Computed values

Crystal  Symmetry  System  Theory  Calculated lowest direct band-gap energy E<sub>dir</sub> [eV]  measured
YInAl2O6  R32  -3% biaxial strain in the (0001) plane  PBE0  5.012  -
ordered SnS<sub>0.75</sub>Se<sub>0.25</sub>  Imm2  uniaxial [100] strain of -1%  mBJ  0.835  SnS0.75Se0.25 (alloy, orthorhombic, Pnma): smallest direct gap 1.2 eV (film, UV-Vis transmission)
Pb2TiSnO6  Pmm2  -  r²SCAN  2.696  -
LuZrNO2  Pmma  -  GGA-PBEsol  1.132  -
MgSnO<sub>2</sub>  Pmm2  -  LDA  1.444  -
RbBr  Fm-3m  with the lattice vectors of KBr  GW (G0W0@PBEsol)  7.088  unstrained RbBr (rocksalt, Fm-3m): band gap 7.4 eV
ordered In<sub>0.5</sub>Ga<sub>0.5</sub>Te  P-6m2  -  HSE06@PBE  0.855  -
omeiite (OsAs<sub>2</sub>)  Pnnm  -  GW (G0W0@PBE)  1.283  -
Sc<sub>2</sub>InN<sub>3</sub>  I4/mmm  -  GGA-PBEsol  0.461  -
HfSSe  -  2D form, +1.5% in-plane biaxial strain  GGA-PBE  1.665  -
BAlN2  P-4m2  -  GW (G0W0@PBE)  4.474  -
NaLiS2  P3m1  +1.5% biaxial strain in the (0001) plane, other dimensions held  HSE06@PBE  2.335  -
AgCu<sub>3</sub>O<sub>2</sub>  Cmce  +1% isotropic strain within the (001) plane  GGA-PBE  0.564  -
ordered Mg<sub>0.5</sub>Zn<sub>0.5</sub>O  R-3m  uniaxial [1-100] strain of -1.6%  mBJ  4.816  Mg0.5Zn0.5O (alloy, P63mc): band gap 4.5 eV (film)
Te-I  -  -  r²SCAN+D3(BJ)  0.318  band gap 0.33 eV
HfSiO4  P-3m1  -  HSE06@PBE  5.426  -